DFT results

## ordered Sc₀.₈In₀.₂N in R3̄m, no. 166, -1% uniaxial strain along [11-20]
DFT (LDA) results
energy relative to the unstrained structure: 1.458 meV per atom
uniaxial stress (tension positive): -3.996 GPa

## ordered W₀.₅Mo₀.₅Si₂ in Cmmm, no. 65, +1.5% biaxial strain in the (100) plane
rSCAN results
computed bandgap energy: 0.00 eV

## Y₃GaC in Pm3̄m, no. 221
revPBE results
enthalpy of formation: -0.54 eV atom⁻¹

## rock salt SnTe in Fm3̄m, no. 225
WC results
cell volume per atom: 31.6 Å^3/atom
experiment: volume = 31.11 Å³/atom (diffraction)

## anatase TiO2 in I41/amd, at 3 GPa
DFT-PBE results
computed minimum vertical band gap: 2.413 eV
experiment: TiO2 (anatase, I41/amd) at ambient pressure: smallest direct gap = 3.98 eV (experiment quoted from earlier work)

## MoS2, sheet
rSCAN results
valence band maximum below the vacuum level: 6.18 eV

## Sc2AlN3 in C2/m, C2/m order with 44% unlike pairs
RPBE results
remark: doubtful: it includes the strain energy of another functional's geometry
enthalpy of formation: -1.65 eV atom⁻¹

## ordered AlAs₀.₅Sb₀.₅ in R3m, no. 160, +2% uniaxial strain along [11-20], other dimensions held
PET-MAD-S 1.6 (machine-learned potential) results
energy relative to the unstrained structure: 3.270 meV per atom
uniaxial stress (tension positive): 1.991 GPa